crystal & space group & case & expt. & method & remark & highest Γ-point phonon frequency [cm⁻¹] \\
\hline
Ta3NbVN5 & P3m1 & - & - & DFT (PBEsol) & without LO-TO splitting & 641 \\
Ag1 Ca1 Se4 Sr1 Y1 & P2/m, monoclinic & -1.6% biaxial strain parallel to (001) & - & r2SCAN meta-GGA & without LO-TO splitting & 238 \\
Ge1 Sc1 Y1 & P4/nmm, tetragonal & - & - & HSE06 hybrid DFT & without LO-TO splitting & 272 \\
Hf3 Nb1 S8 & P$\bar{3}$m1, trigonal & - & - & rVV10 & without LO-TO splitting & 329 \\
Cs4STe & R-3m & - & - & r2SCAN meta-GGA & without LO-TO splitting & 150 \\
Co2 Ir1 Ni1 Zr2 & C2/m, monoclinic & - & - & SevenNet-0 (machine-learned potential) & without LO-TO splitting & 271 \\
Mg2 O3 Zn1 & Cc, monoclinic & -2.4% biaxial strain parallel to (001) & - & r2SCAN meta-GGA & without LO-TO splitting & 582 \\
Fe2 Mn1 Zn4 & R$\bar{3}$m, rhombohedral & - & - & r2SCAN meta-GGA & without LO-TO splitting & 253 \\
strontium tungstate (SrWO$_4$) & Cmc2$_1$, orthorhombic & - & SrWO4 (I41/a): highest zone-centre phonon = 921 cm⁻¹ (room-temperature Raman scattering) & DFT (PBEsol) & without LO-TO splitting & 862 \\
Na2 S3 Si1 & Cmc2$_1$, orthorhombic & - & - & MACE-MPA-0 (machine-learned potential) & without LO-TO splitting & 539 \\
Au1 C1 Nb2 & R$\bar{3}$m, rhombohedral & (10$\bar{1}$0) plane strained biaxially by +1.5%, remaining dimensions unchanged & - & DFT (PBEsol) & without LO-TO splitting & 655 \\
wolframite-type scandium tantalate & - & +1% [100] uniaxial strain & - & DFT (PBEsol) & without LO-TO splitting & 813 \\